{"formula": "cation-ordered rock-salt lithium orthoniobate", "xc": "DFT-r2SCAN", "heat of formation [eV per atom]": -2.63}
{"formula": "IrPaSi", "sg": "F-43m", "xc": "DFT-r2SCAN", "net magnetic moment μ [Bohr magnetons per atom]": 0.00}
{"formula": "Au2Mo3Si6", "sg": "Immm", "xc": "DFT-r2SCAN", "net magnetic moment μ [Bohr magnetons per atom]": 0.00}
{"formula": "MgSrCl4", "sg": "I41/a", "xc": "r²SCAN+rVV10", "heat of formation [eV per atom]": -2.54}
{"formula": "MgTi3O6", "sg": "R-3", "xc": "r²SCAN+U", "ρ [g cm⁻³]": 4.03, "E_hull (compound itself excluded from the hull) [meV per atom]": 79}
{"formula": "uranyl chloride (UO2Cl2)", "sg": "Pnma", "xc": "G₀W₀@r²SCAN", "theoretical G0W0 band gap [eV]": 5.08}
{"formula": "TaCa2Rb3O6", "sg": "C2/m", "xc": "an estimate of Ce³⁺'s light (PBEsol ΔSCF and a learned potential's force constants, scaled to measurement)", "estimated E_em (Ce³⁺, 5d→4f) [eV]": 2.02}
{"formula": "Th4Ba2LiKN3F13", "sg": "Cmmm", "xc": "r²SCAN+rVV10", "G [GPa]": 51, "E-modulus [GPa]": 130}